Simulation summary

1. Al4Te3Se3 (space group Cm): GGA-PBEsol average volume per atom 29.5 A^3/atom
2. marcasite-type RhN2: r2SCAN-L calculated electronic band gap 0.00 eV
3. MgZn4STe4 (space group I-4m2), +1.5% uniaxial strain along [110]: HSE mean lateral strain ε_lat -0.539 %
4. BaTa2S6 (space group #12): r²SCAN average volume per atom 27.1 A^3/atom
5. Nb2Rh2TlSb (space group #122): DFT-LDA harmonic mean of the directional hole effective masses 0.236 m₀
6. C8H4As2 (space group P21/c), at 4.5 GPa: rVV10 (remark: doubtful) electronic DOS in a window of about ±0.4 eV centered on the Fermi energy 0.053 states/eV per atom
7. CrBrI2 (space group #38): PBEsol+SOC (remark: not the ground state) net spin moment 0.75 μB per atom
8. HfRh (space group #123): TM heat of formation -0.82 eV per atom [experimental value: HfRh (Pm-3m): formation enthalpy = -191.6 kJ/mol (experimental value quoted from Topor and Kleppa)]
9. U3ReO12 (space group #229), (110) biaxial strain, ε = +0.75%: HSE net spin moment 0.06 μB per atom
10. Co2PtNi3 (space group P3m1), -3.6% biaxial strain in the (0001) plane: WC average volume per atom 11.0 A^3/atom
11. Sc7Fe2Te2 (space group #44): PET-OMat-S (machine-learned potential) heat of formation -0.50 eV per atom
12. Sr3RuFe2O9 (space group #164): DFT-LDA electronic DOS in a window of about ±0.4 eV centered on the Fermi energy 0.501 states/eV per atom, spin polarization near E_F 18.33 %, largest local magnetic moment (spin contribution) 2.777 Bohr magnetons
13. Pd3Se (space group #63): AM05 (remark: doubtful: it includes the strain energy of another functional's geometry) heat of formation -0.18 eV per atom
14. In2Ga5P7 (space group #160), +4.5% [0001] uniaxial strain: r²SCAN calculated electronic band gap 0.91 eV
15. CS2 (space group #136), under 0.5 GPa pressure: DFT-LDA minimum optical phonon frequency ω_min at the Γ point (imaginary modes negative) 59.74 cm⁻¹
16. PdCo2AsTe (space group #11): SevenNet-0 (machine-learned potential) bulk modulus K 90 GPa
17. MoMnFeZn (space group #216): TM heat of formation 0.10 eV per atom
18. Ca2ZnNSb (space group P21/m), -1% biaxial strain in the (100) plane: HSE calculated smallest direct gap 1.388 eV, strain-induced change in total energy 1.356 meV per atom, half-trace of the in-plane stress tensor (compression negative) -1.117 GPa
19. Sn2Te2Se (space group #36): vdW-DF2 calculated electronic band gap 0.00 eV
20. B6P5Sb (space group #8): GFN1-xTB (tight binding) average volume per atom 12.7 A^3/atom
21. Sn2Pb5Si (space group #25): GGA-PBEsol average volume per atom 36.5 A^3/atom
22. Gd2B3C2 (space group #65), +1.5% [001] uniaxial strain: CHGNet 0.3.0 (machine-learned potential) average volume per atom 12.4 A^3/atom
23. Cd2SnSiP4 (space group #82): GGA-PBEsol average volume per atom 22.9 A^3/atom
24. C18H14N2O2Se2 (space group #14): HSE06+D3(BJ) calculated electronic band gap 2.52 eV